Calculated properties

| compound | space group | case | method | remark | result | experimental value |
|---|---|---|---|---|---|---|
| Zn4SSe2Te | R3m | - | SevenNet-l3i5 (machine-learned potential) | doubtful: this method may have relaxed the cell to another structure than the given one | volume per atom 22 Å³/atom | - |
| In4GaP5 | R3m | - | PET-MAD-S 1.6 (machine-learned potential) | - | volume per atom 25 Å³/atom | - |
| CaZnOS | P63mc | -0.75% uniaxial strain along [11-20] | SCAN+rVV10 | - | ΔE vs. the undeformed cell 0.230 meV per atom; uniaxial stress (+ tensile, − compressive) -0.825 GPa | - |
| MgCdZnO3 | P21/m | - | DFT-PBEsol | without LO-TO splitting | ω_max(Γ) 527 cm^-1 | - |
| rock-salt CaO | Fm-3m | - | SCAN | - | formation energy per atom -3.3 eV per atom | formation enthalpy = -635.09 kJ/mol (lime, 298 K, calorimetry) |
| LiBaAs | P63/mmc | - | DFT-HSE06 | doubtful: it includes the strain energy of another functional's geometry | formation energy per atom -1.1 eV per atom | - |
| Mn2RhB2 | Cmmm | - | DFT-PBEsol | - | lowest zone-centre optic mode frequency (negative when imaginary) 137.9 cm^-1 | - |
| Mo3Rh2Pt | P-6m2 | using the Mo3Rh2Ni cell parameters | DFT-r2SCAN | - | average nearest-neighbor distance 2.678 angstrom; mean Pt-site bond distance (CN = 12) 2.733 angstrom | - |
| CdO | I4/m | - | DFT-PBEsol | - | volume per atom 19 Å³/atom | CdO (Fm-3m): volume = 12.94 Å³/atom (diffraction) |
| RbLiGa2S4 | I-4 | - | DFT-PBEsol | doubtful | hole effective mass (harmonic mean over directions) 1.177 m0 | - |
| CaRuZn | Imma | - | DFT-PBEsol | without LO-TO splitting | ω_max(Γ) 242 cm^-1 | - |
| TiNbNi2Zn2 | P-3m1 | under uniaxial strain of +1% in the [1-100] direction | PET-OMat-S (machine-learned potential) | - | volume per atom 14 Å³/atom | - |
| CaYPt2 | Fm-3m | - | DFT-r2SCAN | - | unit-cell edge length a 6.932 angstrom; calculated density 10.35 g/cm³; average nearest-neighbor distance 3.001 angstrom | - |
| Ti2Ru3AgAl2 | I-4m2 | - | DFT-PBEsol | - | volume per atom 14 Å³/atom | - |
| PdAl2 | Fm-3m | - | DFT-r2SCAN | - | unit-cell edge length a 5.903 angstrom; calculated density 5.179 g/cm³; average nearest-neighbor distance 2.556 angstrom; mean nearest-neighbour (NN) distance of aluminum for a coordination number of 4 2.556 angstrom | - |
| Sn4GeSi3 | R3m | [1-100]–[0001] shear strain: +6.75% | DFT-r2SCAN | - | lowest zone-centre optic mode frequency (negative when imaginary) 29.89 cm^-1 | - |